Calculated properties

formula; space group; case; functional; remark; result; observed
TiIrSi2; Pmc21; (010) surface, 4.6 Å film; vdW-DF-cx; -; E_vac − E_F 4.77 eV; -
InAs; P3m1, No. 156; neutral As antisite on the In site, periodic cell with 36 atoms; PBEsol; -; "mean radial displacement of the defect's first coordination shell (positive outward) -0.029 Å; maximum atomic displacement in the host lattice 0.044 Å"; -
BaSrZrTiO6; Pmmm; -; PBE; doubtful: it includes the strain energy of another functional's geometry; mixing energy relative to Ba2ZrTiO6 and Sr2ZrTiO6 in the P4/mmm structure 2.507 meV per atom; -
γ-MoC; P-6m2; (11-20) surface, 10.2 Å film; r2SCAN; doubtful: it includes the strain energy of another functional's geometry; γ_surf 3.54 J/m²; -
AlTaO4; C2/m, No. 12; -; PBE0@PBE; -; calculated lowest direct bandgap 7.032 eV; -
InGa2AlSb3As; Cm, No. 8; -; PBE; doubtful; "arithmetic mean of the Voigt and Reuss shear moduli 25.80 GPa; VRH-averaged elastic modulus E 65.07 GPa; ν (Hill average) 0.261; Vickers hardness (empirical model) 3.895 GPa; polycrystalline longitudinal sound velocity 3.999 km s⁻¹; transverse wave speed c_T in a polycrystalline solid 2.274 km s⁻¹"; -
(11-20) GaAlO3 surface; R3c, No. 161; film 4.9 angstroms in thickness; PBEsol; -; γ_surf 1.75 J/m²; -
rock-salt LaSe; Fm-3m, No. 225; neutral La self-interstitial, Se-rich limit, 32-atom supercell; PBE; -; formation energy 9.03 eV; -
SrYCoO4; I4mm; (100) surface, 3.7 Å film; PBEsol; -; "average nearest-neighbour interatomic distance 2.002 Å; slab thickness between the outermost nuclei 2.569 Å; shortest nearest-neighbor distance 1.856 Å"; -
BN; P-6m2, No. 187; freestanding sheet, 1-layer; r2SCAN+rVV10; -; E_vac − E_CBM 0.86 eV; BN (cubic, F-43m): electron affinity -0.3 eV
TiN; I4/mmm, No. 139; at a (001) biaxial strain of +0.75%; PBEsol; -; "unit-cell parameter a 2.997 Å; unit cell dimension c 4.189 Å"; -
PdPtS2; I4122, No. 98; -; PBEsol; -; bulk elastic modulus 130 GPa; -
Al3NP2; C222, No. 21; N-site O, 1 out of 4; PBEsol; -; "unit-cell parameter a 5.137 Å; cell length b 15.23 Å; unit cell dimension c 5.065 Å; ⟨d_NN⟩ (dopant site, 4-fold coordination) 2.056 Å; change in cell volume per atom 0.459 %"; -
(11-20) MoTiC2 surface; P-6m2, No. 187; film 5.4 angstroms in thickness; RPBE; doubtful: the cells may differ in a second way, such as a distortion that only some of them made, so their differences needn't come from the stated change; density of states within about 0.2 eV of the Fermi energy 0.495 states/eV per atom; -
MoAlB; C2/c, No. 15; Al-site Pb, 1 out of 10; PBEsol; -; energy of substitution 3.11 eV; -
ZnGeBr6; R3; sheet, 1 layer; PBE+D3(BJ); -; E_vac − E_CBM 5.44 eV; -
(001) Sr2AgO4 surface; I4/mmm, No. 139; film 18.7 angstroms in thickness; LDA; doubtful: it includes the strain energy of another functional's geometry; γ_surf 0.92 J/m²; -
(11-20) AlB2-type YB2 surface; P6/mmm, No. 191; film 11.5 angstroms in thickness; r2SCAN; -; "average nearest-neighbour interatomic distance 2.073 Å; slab thickness between the outermost nuclei 10.19 Å; shortest nearest-neighbor distance 1.633 Å"; -
WOS; Cmmm, No. 65; -; PBEsol; -; "unit-cell parameter a 6.915 Å; cell length b 8.407 Å; unit cell dimension c 2.916 Å; mass per unit volume 9.085 g/cc; average nearest-neighbour interatomic distance 2.119 Å; shortest nearest-neighbor distance 1.992 Å"; -
MgZn3O4; Cm; -; SevenNet-l3i5 (machine-learned potential); -; ΔH_f -1.74 eV atom⁻¹; -
(10-10) Li3Al2GaO6 surface; P31m, No. 157; film 13.9 angstroms in thickness; PBE; -; γ_surf 0.97 J/m²; -
(11-20) CuPt-ordered InGaP2 surface; R3m, No. 160; film 6.0 angstroms in thickness; PBEsol; -; ionisation energy 5.30 eV; -
BiSbAsPO10; P1, No. 1; -; PBE; -; "m_h* (harmonic average over directions) 2.448 mₑ; mixing energy relative to BiSbAs2O10 and BiSbP2O10 in the P-1 structure 5.786 meV per atom"; -
Cu2Sb; P4/nmm; -; PET-OMat-S (machine-learned potential); -; volume 16.5 Å³ per atom; volume 16.28 Å³/atom (diffraction)
GeBi2Te4; R3m, No. 160; Ge-site Au, 1 out of 4; rev-vdW-DF2; doubtful: it includes the strain energy of another functional's geometry; energy of substitution 0.83 eV; -
Y2Re4SiGeC2; Amm2; -; revPBE; -; density of states within about 0.4 eV of the Fermi energy 0.542 states/eV per atom; -
Mg2Cd3Te5; R3m, No. 160; -; PBEsol; -; calculated band gap E_g 1.11 eV; Cd0.6Mg0.4Te (alloy, F-43m): band gap 2.35 eV (film, 5 K)
orthorhombic perovskite BaPbO3; -; neutral Pb monovacancy, periodic cell with 30 atoms; r2SCAN; -; "total spin moment m_s of the cell 3.999 μB; maximum local spin moment 0.590 μB"; -
epsilon-Au3In; -; -; WC; doubtful: it includes the strain energy of another functional's geometry; ΔH_f -0.13 eV atom⁻¹; -
(110) cubic CdF2 surface; -; film 11.2 angstroms in thickness; WC; doubtful: it includes the strain energy of another functional's geometry; γ_surf 0.51 J/m²; -
SnGeS3Se; C2/m, No. 12; S-site Cl (next to 1 Ge and 2 Sn), 1 out of 12; r2SCAN+D3(BJ)+SOC; doubtful: it includes the strain energy of another functional's geometry; energy of substitution -0.82 eV; -
BiVP2Br2; Pm, No. 6; freestanding sheet, number of layers: 2; PBE+D3(BJ); doubtful; E_vac − E_F 5.43 eV; -